DFT results

[GGA-PBEsol] PrGaO3 [Pm-3m, #221]: reflectance R at λ = 589 nm = 19.76 %, 589 nm refractive index = 2.593, k (589 nm) = 0.124, 193 nm refractive index = 2.784, k (193 nm) = 1.019
[r²SCAN] SnHg2Zn3Se6 [C2, #5]: D(E) averaged from about 0.4 eV below to about 0.4 eV above EF = 0.151 states/eV per atom
[GGA-PBEsol] Ti5Zn2 [C2/m, #12]: atomic volume = 15.5 Å^3/atom
[EAM (force field)] CoPt12Ni3 [P4/mmm]: compression modulus = 270 GPa
[optB88-vdW] MnFeGe [Pmmn, #59], +2.4% biaxial strain in the (001) plane, other dimensions held: net magnetic moment μ = 1.64 μB/atom
[HSE] Cd3Be2Se5 [Imm2, #44]: ρ_calc = 5.291 g cm⁻³, mean nearest-neighbour distance = 2.370 Å, a-axis length = 3.984 Å, length of lattice vector b = 20.08 Å, lattice constant c = 5.885 Å, average nearest-neighbor distance at the 4-coordinate Be site = 2.278 Å
[HSE] alpha-PbO2-type SnO2 [Pbcn]: a-axis length = 4.727 Å, length of lattice vector b = 5.741 Å, lattice constant c = 5.232 Å, ρ_calc = 7.050 g cm⁻³, mean nearest-neighbour distance = 2.032 Å, minimum first-shell coordination distance d_min of Sn = 2.032 Å; vs observed: a = 4.714, b = 5.727, c = 5.214 Å (powder, X-ray diffraction, on the paper's own axes); SnO2 (cassiterite (rutile type), P42/mnm): density = 6.8 g/cm³
[HSE] Cr4BC [I422], +1.6% biaxial strain in the (001) plane: calculated bandgap = 0.00 eV
[PET-MAD-S 1.6 (machine-learned potential)] Ti4Mo3 [Cm, #8], -1% biaxial strain in the (010) plane: atomic volume = 16.3 Å^3/atom
[TPSSh] Li2CdGeSe3Te [Cm, #8]: calculated bandgap = 1.81 eV
[HLE17] CsRb3Pd2H8 [P-4], at 1 GPa: electron effective mass = 1.17 m₀
[rev-vdW-DF2] SeBr3 [Cm, #8]: calculated minimum direct band gap = 1.241 eV
[r²SCAN] LaAlO3 [P21/m]: formation energy from the elements = -3.52 eV per atom; vs observed: La2Al2O6 (R-3c): formation enthalpy = -3588 kJ/mol, or -3.7185 eV/atom (298 K)
[DFT-LDA] defect chalcopyrite HgGa2Se4 [I-4, #82], +3% uniaxial strain along [001], other dimensions held: hole effective mass (harmonic mean over directions) = 0.225 m₀
[RPA@PBEsol] RuMn [P4/mmm] (remark: doubtful: it includes the strain energy of another functional's geometry): formation energy from the elements = 0.02 eV per atom
[rVV10] Ti2SiPTe2 [P-4m2]: compression modulus = 52 GPa